Crystal; Symmetry; System; Functional; Remark; Result; experiment
Ti3Ta4VC4; P3m1; Nb substituting for Ti (site 1 of 3), 1 in 12; r²SCAN; -; DOS near E_F (about ±0.4 eV) 0.565 states/eV per atom; -
triclinic TlHSnF6; P1; point defect Sb_Sn, 1 in 4; HSE06; -; "calculated maximum bandgap in the neighbourhood of the Fermi energy 2.183 eV; calculated HOMO-LUMO gap 1.807 eV; net magnetic moment of the simulation cell (spin only) 1 Bohr magnetons; largest atomic spin magnetic moment 0.440 Bohr magnetons"; -
orthorhombic MnPd4CuNi3; Fmm2; -; PBEsol+DMFT; -; "highest long-lived on-site d-electron moment in the paramagnetic (PM) phase 3.851 Bohr magnetons; largest equal-time local magnetic moment of any d shell 3.960 Bohr magnetons"; -
monoclinic HfTiWGe6; P2; -; r²SCAN; -; "cell length a 4.947 angstrom; b-axis lattice constant 6.777 angstrom; c lattice constant 4.955 angstrom"; -
cubic TiVMoPt; F-43m; -; PBEsol; -; incompressibility 231 GPa; -
orthorhombic Cu3AsS2Se2; Fmm2; point defect Sn_As, 1 in 4; PBEsol; -; DOS near E_F (about ±0.4 eV) 0.386 states/eV per atom; -
orthorhombic FrLi2As (010) surface; Pmmn; 14.1 Å film; HSE06; -; surface formation energy 0.31 J m-2; -
AlB2-type CrB2; -; -; HSE12s; -; "DOS near E_F (about ±0.4 eV) 0.175 states/eV per atom; spin polarisation of the electronic states near the Fermi level 7.95 %; largest atomic spin magnetic moment 2.593 Bohr magnetons"; ordered moment 0.5 μB (for Cr, in a cycloidal order, by neutron scattering, on a very thin sample)
MnIr5Sn6; P-62m; close pair; CHGNet 0.3.0 (machine-learned potential); -; pair association energy (negative favors association) 0.269 eV; -
orthorhombic In3AlP2Sb2; Cmm2; point defect Sn_Sb, 1 in 8; PBEsol; -; substitution energy E_sub 0.84 eV; -
rhombohedral VZn3Ga3; R-3m; point defect Ni_Zn, 1 in 12; HISS+SOC; -; DOS near E_F (about ±0.4 eV) 0.186 states/eV per atom; -
cubic Fe3W; Pm-3m; -; MACE-MPA-0 (machine-learned potential); -; mean atomic volume 11.6 A^3/atom; -
orthorhombic TiTa2Mo (010) surface; Immm; 9.2 Å film; r²SCAN; -; "mean nearest-neighbor separation 2.671 angstrom; geometric slab thickness excluding atomic radii 6.777 angstrom; shortest nearest-neighbor distance 2.621 angstrom"; -
monoclinic NaMg7C12; C2/m; close pair; optB86b-vdW; doubtful; "net magnetic moment of the simulation cell (spin only) 0.365 Bohr magnetons; largest atomic spin magnetic moment 0.028 Bohr magnetons"; -
monoclinic TiTa2Te4 (110) surface; C2/m; 6.9 Å film; optPBE-vdW; -; "DOS near E_F (about ±0.2 eV) 0.667 states/eV per atom; spin polarisation of the electronic states near the Fermi level 17.84 %; largest atomic spin magnetic moment 0.718 Bohr magnetons"; -
orthorhombic BaPd5Au7; Imm2; point defect Pt_Pd (next to 7 Au and 3 Pd), 10% Pt; r²SCAN; -; "cell length a 5.497 angstrom; b-axis lattice constant 9.355 angstrom; c lattice constant 9.353 angstrom; mean dopant-site bond length (CN = 10) 2.783 angstrom; volume change per atom 0.062 %"; -
InGa3Se3S; -; point defect Fe_Ga (next to 1 In, 1 S and 2 Se) in a sheet, 1 in 12; PBEsol; -; ionization potential (IP) 5.05 eV; -
monoclinic TeSO4; Cc; point defect Cl_O (site 2 of 4), 1 in 16; MS0; -; "net magnetic moment of the simulation cell (spin only) 1 Bohr magnetons; largest atomic spin magnetic moment 0.351 Bohr magnetons"; -
triclinic Cd2Be4Se5S; P1; -; PET-OMAD-S (machine-learned potential); -; E_f -0.73 eV/atom; -
CaPd2Sn; -; (100) film, about 8 Å thick (on the ordered crystal's own axes); HISS; -; DOS near E_F (about ±0.2 eV) 0.428 states/eV per atom; -
monoclinic Mg2CuInSe4; Cm; point defect V_Se^{0} (next to 1 In and 3 Mg), 32-atom cell; HSE06; -; calculated HOMO-LUMO gap 0.840 eV; -
BaCa2Mg; -; (110)-oriented film, about 12 Å thick (on the ordered crystal's own axes), with La for the outermost Ca; PBEsol; -; "mean nearest-neighbor separation 3.396 angstrom; thickness between the outermost atoms 9.360 angstrom; d_NN between a substituted site and the rest of the film 3.278 angstrom"; -
Hf4Co7Ge6; Im-3m; Ta substituting for Hf, 1 in 8; HSE06; -; DOS near E_F (about ±0.4 eV) 0.315 states/eV per atom; -
MnPdO4; P21/c; -; BEEF-vdW; -; largest atomic spin magnetic moment 2.534 Bohr magnetons; -